{"compound": "zincblende HgSe", "space_group": "F-43m, cubic", "system": "(110)-oriented surface, d_slab = 13.0 Å", "method": "GGA-PBEsol", "γ_surf [J/m^2]": 0.2}
{"compound": "K4PtNi", "space_group": "R-3m", "system": "(11-20) surface, 10.7 Å film", "method": "GGA-PBEsol", "remark": "doubtful: the smearing may have much effect on the result", "magnetic moment per atom [μB/atom]": 0.0}
{"compound": "trigonal Mg3S2Se", "space_group": "P-3m1, trigonal", "system": "As dopant on a Se site, 1/4 substitution", "method": "LDA", "remark": "doubtful: the moment doesn't fit the electron count, so bands are partly filled on this k-mesh", "total spin magnetic moment of the cell [μB]": 0.555, "maximum local spin moment [μB]": 0.156}
{"compound": "trigonal GaAlN2", "space_group": "P3m1, trigonal", "system": "C dopant on a N site (site 8 of 8), x_C = 12.5%", "method": "GGA-PBE", "theoretical largest spacing between adjacent energy levels near the Fermi level [eV]": 1.161, "theoretical energy gap between occupied and unoccupied states [eV]": 0.000}
{"compound": "alpha-PbO2-type SnO2", "method": "r2SCAN+D3(BJ)", "theoretical largest spacing between adjacent energy levels near the Fermi level [eV]": 2.154, "theoretical energy gap between occupied and unoccupied states [eV]": 2.154, "experiment": "SnO2 (Pbcn): band gap 3.74 eV (film, optical transmission)"}
{"compound": "orthorhombic CdTiO3", "space_group": "Imma, orthorhombic", "system": "neutral Cd vacancy, supercell size: 40 atoms", "method": "GGA-PBEsol", "average outward displacement of the defect's nearest neighbors [Å]": 0.119, "maximum change in position of a host atom [Å]": 0.127}
{"compound": "monoclinic Ge5Si7", "space_group": "Cm, monoclinic", "system": "neutral Cu interstitial, supercell of 24 atoms, under germanium-rich conditions", "method": "SevenNet-0 (machine-learned potential)", "formation energy [eV]": 0.7}
{"compound": "hexagonal ZrN", "space_group": "P63/mmc, hexagonal", "system": "(10-10)-oriented surface, d_slab = 8.3 Å", "method": "WC", "density of states within about 0.2 eV of the Fermi energy [states/eV per atom]": 0.364}
{"compound": "orthorhombic ZrGeO4", "space_group": "Cmmm, orthorhombic", "system": "(010)-oriented surface, d_slab = 13.4 Å", "method": "GGA-PBE", "remark": "doubtful: it includes the strain energy of another functional's geometry", "γ_surf [J/m^2]": 0.9}
{"compound": "tetragonal ZrOS", "space_group": "P4/nmm", "system": "(100) surface, 9.0 Å film", "method": "LDA", "theoretical lowest direct bandgap [eV]": 1.567}
{"compound": "awaruite (Ni3Fe)", "method": "GGA-PBE", "formation enthalpy [eV atom⁻¹]": -0.1}
{"compound": "monoclinic HfTa5N6", "space_group": "C2/m, monoclinic", "method": "GGA-PBE", "volume [Å³ per atom]": 11}